According to DFT-r2SCAN, Sr6ZrO8 in Fm-3m (+3% uniaxial strain along [111]) (remark: without LO-TO splitting) has a maximum zone-center phonon frequency (no LO-TO splitting) of 566 1/cm.
At the DFT-HSE06 level, TiMo6 in R-3m, #166 shows a cell volume per atom of 15 Å³/atom.
At the DFT-r2SCAN level, indium tantalate in C2/m, #12 (-0.75% axial strain in the [010] direction) shows a longest Ta–neighbour distance in the first coordination sphere of 2.264 Å and an average transverse strain of 0.240 %.
According to DFT (LDA), Mn2InGa in P4/mmm has a theoretical electronic band gap of 0.0 eV.
At the Stillinger-Weber (force field) level, CdZn2STe2 in I-4m2, #119 shows a Hill-averaged shear modulus GH of 24.57 GPa, a Hill-averaged Young's modulus of 65.22 GPa, an elastic stiffness constant C11 of 94.12 GPa, an elastic stiffness constant C12 of 42.90 GPa, an elastic stiffness constant C13 of 51.50 GPa and an elastic stiffness constant C33 of 86.33 GPa.
According to PET-MAD-S 1.6 (machine-learned potential), MgPbSnSe3 in P3m1, #156 has an elastic stiffness constant C44 of 36.84 GPa, a ν (Hill average) of 0.284, a vL (polycrystal) of 3.767 km/s, a transverse sound velocity vt of the polycrystalline aggregate of 2.068 km/s and an elastic-constant Debye temperature TD of 232.2 K.
Experimentally, KNaSnF6 (Pna21) has a volume of 15.98 Å³/atom (diffraction). According to r²SCAN+SOC, KNaSnF6 in P312, #149 has a cell volume per atom of 17 Å³/atom.
At the rVV10 level, Y2HfN2 in C2/m, #12 shows a cell volume per atom of 17 Å³/atom.
At the r²SCAN+rVV10 level, Ge3S3Se2Te in P3m1, #156 shows a theoretical electronic band gap of 0.0 eV.
According to DFT-r2SCAN, SnSi2Ge3 in Cm, #8 (biaxially strained by -2% in the (001) plane) has a cell volume per atom of 23 Å³/atom.
According to DFT (LDA), Si2TeS3 in Cm has an orientationally averaged effective hole mass (harmonic average) of 1.556 m_e and a frequency of the highest optical mode at Γ in the computed cell of 587.0 1/cm.
According to PET-MAD-S 1.6 (machine-learned potential), Mg2SnGeAs4 in I-4, #82 has a bulk modulus B0 of 54 GPa.